trigonal hafnium zirconium niobium telluride (Hf2ZrNbTe8) (P-3m1) was studied in PBE+D3(BJ), where its volume equals 27.3 Å³/atom. In the lab, LaS2 (Pnma) shows a volume of 22.93 Å³/atom (diffraction). Within DFT-PBEsol, tetragonal lanthanum disulphide (P4/nmm) is found to have a volume of 21.7 Å³/atom. Within DFT-r2SCAN, orthorhombic lead hafnium niobium oxide (Pb3HfNb2O9) (Cmmm) is found to have a volume of 13.6 Å³/atom. Experiment gives unstrained WO3 (P4/nmm) a volume of 13.83 Å³/atom (diffraction). tetragonal tungstic oxide (P4/nmm) (-1.6% (001) biaxial strain) was studied in WC, where its volume equals 13.7 Å³/atom. rhombohedral cesium manganese tin fluoride (Cs2Mn3SnF12) (R-3m) was studied in PBE+U, where its volume equals 19.0 Å³/atom. In the lab, unstrained CsCl (Fm-3m) shows a volume of 43.24 Å³/atom (diffraction). rock-salt CsCl (Fm-3m) (-1% uniaxial strain along [111]) was studied in DFT-PBEsol, where its volume equals 41.0 Å³/atom. In experiments on InN (P63mc), the volume is 15.39 Å³/atom (diffraction). Within rSCAN, B1 indium(III) nitride is found to have a volume of 12.5 Å³/atom. trigonal VHfSSe3 (P3m1) (ferromagnetic) was studied in PBE+D3(BJ), where its volume equals 21.0 Å³/atom.